Computed values

crystal	symmetry	case	theory	remark	result	experimental value
MoPtSe<sub>4</sub>	C2/m	-	rev-vdW-DF2	-	near-Fermi-level density of states (DOS, window half-width ≈ 0.2 eV) 0.544 states/eV per atom	-
GeSb<sub>2</sub>SnTe<sub>5</sub>	R3m	-	rev-vdW-DF2	-	unit-cell parameter a 4.296 Å; c 53.96 Å; volumetric mass density 6.196 g/cm3; mean distance to the closest neighbouring atom 2.994 Å	GeSb2SnTe5 (trigonal, P-3m1): density = 6.46 g/cm³ (X-ray density)
α-selenium monobromide	-	at 8 GPa	rev-vdW-DF2	doubtful	c 4.522 Å	SeBr (Aea2): a = 14.069, b = 6.744, c = 5.309 Å (diffraction, on the paper's own axes)
BiLiO<sub>6</sub>Sn<sub>2</sub>	R3	at 6 GPa	DFT-PBEsol	-	hole effective mass (harmonic mean over directions) 1.570 mₑ	-
GaAlPBi	Pmm2	-	rev-vdW-DF2	-	V/N 26.5 A^3/atom	-
Mg2CdCo3O6	R3	-	MACE-MPA-0 (machine-learned potential)	not the ground state	G<sub>VRH</sub> 38.91 GPa; VRH-averaged elastic modulus E 106.0 GPa; elastic tensor component C<sub>11</sub> 184.8 GPa; elastic tensor component C<sub>12</sub> 111.3 GPa; elastic tensor component C<sub>13</sub> 90.92 GPa; elastic tensor component C<sub>33</sub> 198.2 GPa	-
RuRhAl2	Pm	-	DFT-PBEsol	-	near-Fermi-level density of states (DOS, window half-width ≈ 0.4 eV) 0.348 states/eV per atom	-
A15 GaMo<sub>3</sub>	-	at 1.5 GPa	DFT-PBE	-	near-Fermi-level density of states (DOS, window half-width ≈ 0.2 eV) 0.469 states/eV per atom	-
cadmium sulphide (CdS)	P-6m2	-	DFT-PBE	doubtful	near-Fermi-level density of states (DOS, window half-width ≈ 0.2 eV) 0.135 states/eV per atom	-
Hf<sub>3</sub>N<sub>4</sub>Zr<sub>3</sub>	C2/m	+3% uniaxial strain along [001], other dimensions held	DFT-PBE	-	near-Fermi-level density of states (DOS, window half-width ≈ 0.2 eV) 0.417 states/eV per atom; strain energy per atom 13.85 meV/atom; uniaxial stress (tension positive) 10.21 GPa	-
ZnAl2S4	-	sheet	DFT-PBEsol	without LO-TO splitting	highest-frequency Γ mode without LO–TO splitting 578 cm-1	-
L12 MnNi<sub>3</sub>	Pm-3m	-	DFT-PBE	doubtful	average v<sub>F</sub> 2.374 10⁵ m/s	-
GeMgSe<sub>3</sub>	-	isolated sheet, on the lattice of CdGeSe3	DFT-PBEsol	doubtful	WF 6.51 eV	-
PdZnAl6	Pmmm	-1% uniaxial strain along [100]	DFT-PBEsol	-	V/N 15.4 A^3/atom	-
tetrataenite (FeNi)	-	+1.8% shear strain between [110] and [001]	DFT-r2SCAN	-	net spin moment 1.75 μB per atom	unstrained Fe0.5Ni0.5 (alloy, Fm-3m): saturation moment per atom = 1.69 μB (experimental value quoted from Swartzendruber et al.)
GeSi3O8	Cmmm	-0.8% biaxial strain in the (001) plane	PET-OMAD-S+D3(BJ) (machine-learned potential)	-	V/N 8.0 A^3/atom	-
Hg<sub>4</sub>Se<sub>3</sub>Te	P-43m	+2% biaxial strain in the (001) plane	Stillinger-Weber (force field)	-	V/N 29.9 A^3/atom	-
CaCu5-type Ir<sub>5</sub>Th	-	-	optB86b-vdW	-	near-Fermi-level density of states (DOS, window half-width ≈ 0.2 eV) 1.096 states/eV per atom	-
Mg<sub>3</sub>O<sub>4</sub>Zn	Pm-3m	-	HSE06@PBE	-	theoretical minimum direct energy gap 4.866 eV	-
BrClIn<sub>2</sub>O<sub>2</sub>	Pmm2	-	DFT (LDA)	-	V/N 19.7 A^3/atom	-
Sr2HfSnO6	P4/m	at 4 GPa	DFT-PBEsol	-	volume change -2.356 %	-
C<sub>5</sub>Nb<sub>2</sub>Si<sub>3</sub>	R3m	+1% uniaxial strain along [0001]	PET-OMAD-S (machine-learned potential)	-	V/N 11.9 A^3/atom	-
cubic PbHfO3	Pm-3m	-	optB88-vdW	-	K<sub>0</sub> 172 GPa	PbHfO3 (orthorhombic perovskite, Pbam): bulk modulus = 142 GPa
MoNbO<sub>5</sub>	Amm2	at 6 GPa	DFT-PBE	-	near-Fermi-level density of states (DOS, window half-width ≈ 0.2 eV) 0.259 states/eV per atom; spin polarization around the Fermi energy 13.72 %; maximum spin magnetic moment on a single atom 0.300 Bohr magnetons	-